Calculated properties

Q: What does MS2 give for tetragonal SnCuAu2 (No. 99)?
A: The atomic volume is 17 Å³ per atom.

Task: estimate the PET-OMAD-S (machine-learned potential) result for Al2BP3 (I-4m2).
Answer: atomic volume 17 Å³ per atom

Task: estimate the DFT (r2SCAN) result for rhombohedral PdNiCo6Si8 (No. 146).
Answer: atomic volume 11 Å³ per atom

Q: What does DFT (PBE) give for hexagonal LaCl3?
A: The atomic volume is 27 Å³ per atom.

Task: estimate the PBE+D3 result for rosiaite-type CaSb2O6.
Answer: atomic volume 14 Å³ per atom
Measurements on it find a volume of 13.27 Å³/atom (294 K, diffraction).

Q: What does DFT (r2SCAN) give for rhombohedral HfZrPbCaO6 (No. 160)?
A: The atomic volume is 14 Å³ per atom.

Task: estimate the PET-MAD-S 1.6 (machine-learned potential) result for cubic SrF2 (No. 225).
Answer: atomic volume 16 Å³ per atom
When SrF2 (Fm-3m) is measured, the volume is 15.54 Å³/atom (diffraction).

Task: estimate the PBE+D3 result for tetragonal PbCsI2Br (No. 123).
Answer: atomic volume 48 Å³ per atom
As measured, PbCsI2Br (P21/m) has a volume of 48.16 Å³/atom (295 K, diffraction).

Task: estimate the rev-vdW-DF2 result for monoclinic VYS6 (No. 6).
Answer: atomic volume 20 Å³ per atom

Q: What does PBE+D3(BJ) give for Hf3ZrP4I4 (P3m1)?
A: The atomic volume is 26 Å³ per atom.

Task: estimate the PET-OMAD-S (machine-learned potential) result for trigonal HgCd2SeTe2 (No. 156).
Answer: atomic volume 32 Å³ per atom

Task: estimate the DFT (PBEsol) result for monoclinic NbLaBa2O6 (No. 12).
Answer: atomic volume 16 Å³ per atom
As measured, it has a volume of 16.10 Å³/atom (diffraction).

Q: What does DFT (PBE) give for Nb2C (P-3m1)?
A: The atomic volume is 14 Å³ per atom.

Q: What does PET-OMat-S (machine-learned potential) give for rhombohedral Y3Au3Se4S2 (No. 146)?
A: The atomic volume is 27 Å³ per atom.

Q: What does PET-OMAD-S+D3(BJ) (machine-learned potential) give for Zn3CdSe4 (P-43m)?
A: The atomic volume is 23 Å³ per atom.

Q: What does EAM (force field) give for cubic NiAl3 (No. 221)?
A: The atomic volume is 14 Å³ per atom.